K₂YAgBr₆ (space group #225) by GGA-PBEsol => average volume per atom 33.4 A^3/atom
α-quartz SiO₂ by DFT-LDA => conduction-band effective mass 0.49 m_e [experiment: SiO2 (amorphous): electron mass 0.5 m_e (film, tunnelling effective mass, thermally grown thin oxide, Fowler-Nordheim tunnelling)]
Ta (space group Fm-3m) by GGA-PBE => DOS near EF (about ±0.2 eV) 1.232 states/eV per atom, average vF 5.500 10⁵ m/s
In₂GaSb₂As (space group #156) by SevenNet-0 (machine-learned potential) => formation energy -0.15 eV/atom
antifluorite K₂Se, (001) in-plane biaxial strain of +3% by SevenNet-0 (machine-learned potential) => strain energy 6.749 meV/atom, average in-plane normal stress (+ tensile, − compressive) 0.917 GPa
W₂Mo₃ (space group #12), +2% strain along the [001] axis, no transverse cell relaxation by PET-OMAD-S (machine-learned potential) => strain energy 7.448 meV/atom, σ_uniaxial (tensile > 0) 7.430 GPa
Pd (space group Fm-3m) by DFT-LDA => elastic constant C44 82.24 GPa, Poisson's ratio (Voigt–Reuss–Hill average) 0.383, longitudinal acoustic velocity (polycrystalline average) 4.942 km s⁻¹, shear sound speed (polycrystalline) 2.154 km s⁻¹, θD from elastic constants 299.2 K [experiment: C44 71.37 GPa (single crystal, 293 K, ultrasonic), Poisson's ratio 0.39 (fcc, 298 K, annealed), longitudinal speed of sound 4.68 km/s (polycrystal), transverse speed of sound 2.005 km/s (cubic, 0 K), Debye temperature 274 K (compiled low-temperature limit)]
Ga₇N₂P₅ (space group #160), (0001) in-plane biaxial strain of +0.5% by PET-OMat-S (machine-learned potential) => strain energy 0.507 meV/atom, average in-plane normal stress (+ tensile, − compressive) 0.905 GPa
SnSeS, sheet, +1.5% biaxial strain in its plane by r²SCAN+D3(BJ)-ATM => strain energy 5.119 meV/atom, mean in-plane 2D stress (positive = tensile) 1.303 N/m
Ag3VO4 (space group I-42m) by GGA-PBE => hole effective mass (harmonic mean over directions) 1.500 m_e
TiSiN₂O (space group #9), +1% strain along the [001] axis, no transverse cell relaxation by GGA-PBEsol (remark: without LO-TO splitting) => highest Γ-point phonon frequency 942 cm-1
cubic Li₂S, (110) in-plane biaxial strain of +3.6% by GW (G0W0 from LDA) => calculated minimum direct band gap 5.548 eV
InAl2As3 (space group Cm) by MACE-MPA-0 (machine-learned potential) => θD from elastic constants 296.2 K
CoCu₃ (space group #65) by GGA-PBE => magnetic moment 0.32 μB per atom
Ni2AlAs (space group Pmc21), +2% biaxial strain in the (100) plane by SevenNet-0 (machine-learned potential) => strain energy 2.585 meV/atom, average in-plane normal stress (+ tensile, − compressive) 1.469 GPa
Cu2InScO4 (space group P-31m) by GGA-PBE => hole effective mass (harmonic mean over directions) 2.543 m_e